Task: estimate the r²SCAN result for K5GaSn2 [P21/m].
Answer: field gradient Vzz (Ga) -15.6 ×10²¹ V/m², field gradient's asymmetry (Ga) 0.02, quadrupole coupling size (Ga) 64.6 MHz and highest NQR line (Ga) 32.3 MHz

Task: estimate the r²SCAN result for InRh2V [I4/mmm, No. 139].
Answer: volume 15 Å³/atom

Q: What does r2SCAN+U give for Ba3Cl2Cu2O4 [Pmma, No. 51]?
A: The volume is 19 Å³/atom.
In experiments on it, the volume is 18.88 Å³/atom (diffraction).

Q: What does r²SCAN give for BaMg3Pt [Pm-3m, No. 221]?
A: The nearest neighbours (Mg–Pt) is 2.58 Å and the nearest neighbours (Ba–Mg) is 3.64 Å.

Q: What does r2SCAN shifted to the HSE06 gap give for BeP2 (beryllium diphosphide) [P21/c, No. 14]?
A: The calculated onset above band gap is 0.31 eV, the onset of direct absorption at 10 per μm is 3.56 eV, the direct absorption at 589 nm is 1.9 per μm and the efficiency of an ideal solar cell 0.5 μm thick by direct absorption is 17.3 %.

Task: estimate the r²SCAN result for Ag5Au7 [C2/m, No. 12].
Answer: resistivity times mean free path along worst axis 11.9 ×10⁻¹⁶ Ω m²

Task: estimate the r2SCAN+rVV10 result for Ac2K3NdTe6 [C2/m, No. 12].
Answer: electron density of states mass 1.1 m_e, effective density of conduction states at 300 K 3e+19 per cm³, distance to the next conduction band 0.24 eV, hole mass 0.81 m_e, hole density of states mass 1.2 m_e and effective density of valence states at 300 K 3.4e+19 per cm³

Task: estimate the r²SCAN result for Fe4NbZn [F-43m, No. 216].
Answer: nearest neighbours (Fe–Fe) 2.38 Å, nearest neighbours (Fe–Zn) 2.80 Å and nearest neighbours (Nb–Fe) 2.80 Å

Q: What does r²SCAN give for Al5Cu2 [C2/c, No. 15]?
A: The mean Bader charge (Cu) is -3.16 e and the mean Bader charge (Al) is 1.26 e.

Q: What does r2SCAN+U give for Ba5Cr3O12F [P63]?
A: The electron density of states mass is 14 m_e, the effective density of conduction states at 300 K is 1.3e+21 per cm³, the distance to the next conduction band of its spin is 0.00 eV, the distance to the conduction bottom of the other spin is 0.83 eV, the hole mass is 37 m_e and the hole density of states mass is 13 m_e.

Q: What does r2SCAN+rVV10 give for CrCsSe3 [P-1, No. 2]?
A: The electrons per atom (filled shells, Cs 5p) is 6.0, the band centre from the valence band top (filled shells, Cs 5p) is -8.25 eV, the electrons per atom (filled shells, Cr 3d) is 4.8, the band centre from the valence band top (filled shells, Cr 3d) is -2.28 eV, the electrons per atom (filled shells, Se 4p) is 4.5 and the band centre from the valence band top (filled shells, Se 4p) is -2.39 eV.

Task: estimate the r2SCAN+rVV10 result for HfS2Se4Ta2 [Pm, No. 6].
Answer: nearest neighbours (Hf–S) 2.54 Å and nearest neighbours (Ta–Se) 2.60 Å

Q: What does r²SCAN give for InNiSr [Pnma, No. 62]?
A: The field gradient Vzz (Sr) is 3.11 ×10²¹ V/m², the field gradient's asymmetry (Sr) is 0.10, the quadrupole coupling size (Sr) is 22.9 MHz, the highest NQR line (Sr) is 3.82 MHz, the field gradient Vzz (Ni) is 1.69 ×10²¹ V/m² and the field gradient's asymmetry (Ni) is 0.26.

Task: estimate the r2SCAN+rVV10 result for As2AuF12 [P-1, No. 2].
Answer: sizes of spin moments (with spin-orbit coupling, Au) 0.59 μB

Q: What does r2SCAN+rVV10 give for CsYInSe3 [P21/m]?
A: The field gradient Vzz (In) is -2.64 ×10²¹ V/m², the field gradient's asymmetry (In) is 1, the quadrupole coupling size (In) is 49.2 MHz and the highest NQR line (In) is 7.50 MHz.

Q: What does r2SCAN+rVV10 give for CuK2Sb [Cmcm, No. 63]?
A: The shear modulus is 9.4 GPa, the Young's modulus is 24.5 GPa, the Poisson ratio is 0.31, the density is 3.46 g/cm³, the hydrostatic bulk modulus is 20.8 GPa and the universal anisotropy index is 3.1.